Compound	Space group	System	experiment	Theory	Result
AlCo2Si2	#164	[11-20]–[0001] shear strain: +2.25%	-	DFT-PBE	DOS near EF (about ±0.2 eV) 0.304 states/eV per atom; total energy per atom referenced to zero strain 1.412 meV atom⁻¹; tangential stress 1.681 GPa
rock salt InP	#225	-	InP (F-43m): shear modulus 34.3 GPa (isotropic average of measured elastic constants), Young's modulus 89 GPa	DFT-PBEsol	DOS near EF (about ±0.2 eV) 0.520 states/eV per atom; avg. Fermi velocity vF 7.539 10⁵ m/s; shear modulus (VRH average) 40.13 GPa; E_Hill 104.2 GPa; C11 175.6 GPa; C12 41.20 GPa
ZnSiSb2	P3m1	-	-	DFT-PBE	DOS near EF (about ±0.2 eV) 0.308 states/eV per atom
W2Mo5	C2/m	-1.5% uniaxial strain along [001]	-	DFT (LDA)	DOS near EF (about ±0.2 eV) 0.572 states/eV per atom